DFT-PBE run on rock-salt SrO (Fm-3m), (001) surface, 10.4 Å film finished: ionization energy = 3.55 eV
DFT-PBE run on SnGe4STe4 (R3m), (11-20) surface, 4.2 Å film finished: ionization energy = 4.71 eV
HSEsol run on (110) alpha-copper indium diselenide surface, d_slab = 4.1 Å finished: ionization energy = 5.96 eV; vs experiment: CuInSe2 (I-42d): ionisation energy = 5.65 eV (single crystal, (011) face, photoelectron spectroscopy)
DFT-r2SCAN run on (100) alpha-lead dioxide surface (Pbcn), d_slab = 5.1 Å finished: ionization energy = 7.70 eV
HSE06@PBE run on (110) anatase-type zirconia surface, d_slab = 7.1 Å finished: ionization energy = 7.12 eV
PBE+D3(BJ) run on molybdenum sulfide selenide (P-3m1), sheet, 2L finished: ionization energy = 5.77 eV
HSE06@PBE run on (11-20) ordered In0.5Ga0.5P surface (P3m1), d_slab = 8.0 Å finished: ionization energy = 5.82 eV
DFT-PBEsol run on (001) cubic tin dioxide surface (Pa-3), d_slab = 10.3 Å finished: ionization energy = 7.42 eV; vs experiment: SnO2 (P42/mnm): ionisation energy = 7.9 eV (valence band maximum relative to vacuum)
DFT-HSE06 run on (11-20) SnPb4Se4Te surface (R3m), d_slab = 4.3 Å finished: ionization energy = 5.00 eV
r²SCAN+D3(BJ) run on ordered MoS1.5Te0.5 (Cm), sheet, 1L (remark: doubtful) finished: ionization energy = 6.16 eV
HSE03 run on WS2 (P63/mmc), sheet, 2 layers finished: ionization energy = 5.60 eV; vs experiment: WS2 (R3m): ionisation energy = 5.74 eV (film, 1 layer)
PBEsol+D3 run on bismuth telluroiodide (P63mc), sheet, 4L (remark: doubtful) finished: ionization energy = 4.18 eV
SCAN run on (001) ordered Si0.5Ge0.5 surface (Pmma), slab thickness 22.4 Å, H-passivated finished: ionization energy = 4.73 eV
HSEsol run on (010) ordered Sc0.5In0.5N surface (C2/m), d_slab = 8.0 Å finished: ionization energy = 4.69 eV
DFT-PBEsol run on (11-20) ordered In0.5Ga0.5P0.5As0.5 surface (R3m), d_slab = 6.1 Å finished: ionization energy = 5.12 eV
HSE06@PBE run on MoSeTe (R3m), sheet, 3 layers (remark: doubtful) finished: ionization energy = 5.57 eV
PW91 run on (110) zirconium silicate surface (F-43m), d_slab = 8.8 Å finished: ionization energy = 5.85 eV
DFT-HSE06 run on (11-20) ordered Li2S0.5Se0.5 surface (R-3m), d_slab = 6.2 Å finished: ionization energy = 5.91 eV
DFT-PBEsol run on (100) silica surface (Pna21), d_slab = 5.1 Å finished: ionization energy = 8.40 eV; vs experiment: SiO2 (amorphous): ionisation energy = 9.4 eV
PBE+D3(BJ) run on ordered GaTe0.5Se0.5 (P-3m1), sheet, 1L (remark: doubtful) finished: ionization energy = 5.05 eV
DFT-PBEsol run on (010) β-cesium chromium trichloride surface, d_slab = 7.1 Å (remark: not the ground state) finished: ionization energy = 3.65 eV
DFT-PBE run on (010) Al3YN4 surface (Cm), d_slab = 6.6 Å finished: ionization energy = 4.40 eV
DFT-r2SCAN run on (001) palladium ditelluride surface (Pa-3), d_slab = 6.8 Å finished: ionization energy = 5.05 eV
DFT-PBEsol run on ordered In0.75Ga0.25Se0.75S0.25, sheet finished: ionization energy = 6.03 eV
DFT-PBE run on (110) magnesium telluride surface (F-43m), d_slab = 6.9 Å finished: ionization energy = 5.68 eV
DFT-PBE run on corundum-type In2O3 (R-3c), (0001) surface, 4.9 Å film finished: ionization energy = 5.64 eV; vs experiment: In2O3 (Ia-3): ionisation energy = 8.15 eV
DFT-PBEsol run on ordered PtSe0.25S1.75, neutral Se_{S} defect (site 3 of 3) in a sheet, simulation box of 36 atoms (remark: doubtful) finished: ionization energy = 6.40 eV
r²SCAN+rVV10 run on (010) GaAgSeTe surface (Cm), d_slab = 7.9 Å finished: ionization energy = 4.42 eV
DFT-PBE run on Hg2SSe (P63mc), (10-10) surface, 7.5 Å film finished: ionization energy = 5.48 eV
HSE06@PBE run on (10-10) hexagonal gallium nitride surface, d_slab = 13.8 Å finished: ionization energy = 6.55 eV; vs experiment: GaN (P63mc): ionisation energy = 7.5 eV (p-type; sum of electron affinity and band gap)
r²SCAN+D3(BJ) run on ZrPbBr6 (P312), sheet, 1L finished: ionization energy = 7.26 eV
vdW-DF-C09 run on (110) ordered Sc0.6In0.4N surface (I4/mmm), d_slab = 6.8 Å finished: ionization energy = 4.05 eV